Calculated properties

| Formula | Symmetry | Functional | Remark | Bulk modulus [GPa] | experiment |
|---|---|---|---|---|---|
| WNi2 | P6/mmm | BEEF-vdW | - | 244 | - |
| Zr3Co4Ge4 | Immm | SevenNet-0 (machine-learned potential) | - | 151 | - |
| hexagonal K3AgF4 | P63/mmc | PET-MAD-S 1.6 (machine-learned potential) | - | 41 | - |
| perovskite Ti3AlC | - | HSE06 hybrid DFT | - | 171 | bulk modulus 140.4 GPa (powder) |
| rhombohedral BiSb7 | R3m | DFT (PBEsol) | - | 43 | - |
| In4BNP4 | Cm | PET-MAD-S 1.6 (machine-learned potential) | - | 81 | - |
| tetragonal ordered SrCaSi0.75Ge0.25 | I4mm | optPBE-vdW | - | 33 | - |
| tetragonal Pd3PtZn2 | P4/mmm | DFT (PBEsol) | - | 193 | - |
| Y6LuGaO | F-43m | SevenNet-l3i5 (machine-learned potential) | - | 43 | - |
| triclinic ordered GaAlTe1.5Se1.5 | P1 | PET-OMat-S (machine-learned potential) | - | 26 | - |
| tetragonal Y2ScCu3 | P4/mmm | MACE-MPA-0 (machine-learned potential) | - | 72 | - |
| tetragonal Zr2NbSb | P4/mmm | DFT (PBEsol) | - | 130 | - |
| trigonal Zr2NiAu3Al2 | P3m1 | HSE06 hybrid DFT | - | 150 | - |
| triclinic SrAs2S4 | P1 | MACE-MPA-0 (machine-learned potential) | - | 18 | - |
| cubic Ti2CoCu | Fm-3m | EAM (force field) | - | 122 | - |
| tetragonal MnCoZn2 | I4/mmm | SevenNet-l3i5 (machine-learned potential) | doubtful: it relaxed to a cell whose proportions differ from the given one's by over 8% | 149 | - |
| Ag9Cu | C2/m | PET-OMAD-S (machine-learned potential) | - | 118 | - |
| Ba3MgCd3Au4 | Cm | SevenNet-0 (machine-learned potential) | - | 38 | - |
| Sc4Mn4Si3Ge | Pm | MACE-MPA-0 (machine-learned potential) | - | 88 | - |
| triclinic V2Ni13 | P-1 | PET-OMat-S (machine-learned potential) | - | 201 | - |
| monoclinic TiSnS4 | P21/c | DFT (PBEsol) | - | 93 | - |
| tetragonal BaZrN2 | I-42d | DFT (PBEsol) | - | 86 | - |
| monoclinic CuAlSTe | Cc | GAM | - | 47 | - |
| monoclinic Ni2Sn2Sb | P21/m | PET-OMat-S (machine-learned potential) | - | 82 | - |
| Ga3Al2As2Sb3 | I-4m2 | DFT (PBEsol) | - | 59 | - |
| rhombohedral PtPd2Te6 | R-3 | DFT (PBEsol) | - | 67 | - |
| orthorhombic AuTaS3 | Cmcm | MACE-MPA-0 (machine-learned potential) | - | 84 | - |
| orthorhombic TiSb4 | Cmmm | DFT (PBEsol) | - | 55 | - |
| cubic CaYAgAl | F-43m | PET-OMat-S (machine-learned potential) | - | 51 | - |
| SrPdSi3 | I4mm | PET-OMAD-S (machine-learned potential) | - | 90 | - |
| triclinic ordered Li2CdSiSe0.5S2.5Te | P1 | MACE-MPA-0 (machine-learned potential) | - | 33 | - |
| trigonal KAgZrF6 | P312 | DFT (PBEsol) | - | 22 | - |